In1 P1 Sr1 in P3m1, neutral strontium vacancy defect (Vac_Sr), calculated in a cell of 27 atoms; DFT-PBEsol; calculated largest gap near EF: 0.434 eV; calculated energy gap between occupied and unoccupied states: 0.000 eV
Cs2AgVS4 in Fddd, W substituting for V, 1 in 4; DFT-HSE06; calculated largest gap near EF: 1.863 eV; calculated energy gap between occupied and unoccupied states: 0.473 eV; cell spin magnetic moment: 1 μB; maximum spin magnetic moment on a single atom: 0.526 μB
Cr4 Mg1 Mn1 Se8 in I-4m2; SCAN+rVV10; calculated largest gap near EF: 0.960 eV; calculated energy gap between occupied and unoccupied states: 0.960 eV
Bi2 Pb1 S4 in R-3m, neutral bismuth vacancy defect (Vac_Bi), calculated in a cell of 28 atoms; optB86b-vdW; calculated largest gap near EF: 0.873 eV; calculated energy gap between occupied and unoccupied states: 0.000 eV
Cs3 Sb1 Te3 in R3m, lead-for-antimony substitution (Pb_Sb), 1 in every 4 substituted; PBE0 (remark: doubtful); calculated largest gap near EF: 1.470 eV
wurtzite-derived BeSiN₂, cobalt-for-beryllium substitution (Co_Be), 1 in every 8 substituted; DFT-HSE06; calculated largest gap near EF: 4.560 eV; calculated energy gap between occupied and unoccupied states: 4.560 eV; cell spin magnetic moment: 3 μB; maximum spin magnetic moment on a single atom: 2.455 μB
ordered Ga₀.₇₅Al₀.₂₅Sb in C222₁, neutral gallium vacancy defect (Vac_Ga) (site 1 of 2), calculated in a cell of 32 atoms; SCAN+rVV10; calculated largest gap near EF: 0.241 eV; calculated energy gap between occupied and unoccupied states: 0.000 eV
Al2 Ru1 in I4/mmm, manganese-for-aluminum substitution (Mn_Al), 1 in every 32 substituted; HISS (remark: doubtful: the moment doesn't fit the electron count, so bands are partly filled on this k-mesh); calculated largest gap near EF: 0.450 eV; calculated energy gap between occupied and unoccupied states: 0.000 eV; cell spin magnetic moment: 5 μB; maximum spin magnetic moment on a single atom: 4.332 μB [observed: undoped Al2 Ru1 (Fddd): band gap 0.3 eV (polycrystal, 95% dense, Arrhenius fit of resistivity above 500 K)]
La3 N1 O1 S2 in C2/m, bromine-for-sulfur substitution (Br_S) (6-fold site), 1 in every 8 substituted; DFT-PBEsol; calculated largest gap near EF: 1.745 eV; calculated energy gap between occupied and unoccupied states: 0.000 eV
smirnite (Bi₂TeO₅), hafnium-for-bismuth substitution (Hf_Bi) (3-fold site), 1 in every 8 substituted; HSE06+D3(BJ); calculated largest gap near EF: 2.822 eV; calculated energy gap between occupied and unoccupied states: 0.000 eV [observed: undoped Bi2TeO5 (Aem2): band gap 3.21 eV]
Al4 Ca1 O7 in C2/c; DD-r2SCANH; calculated largest gap near EF: 8.006 eV; calculated energy gap between occupied and unoccupied states: 8.006 eV
Ni2GeO4 in Fd-3m, Zn substituting for Ge, 1 in 4; r2SCANh; calculated largest gap near EF: 2.144 eV; calculated energy gap between occupied and unoccupied states: 0.000 eV; cell spin magnetic moment: 14 μB; maximum spin magnetic moment on a single atom: 1.674 μB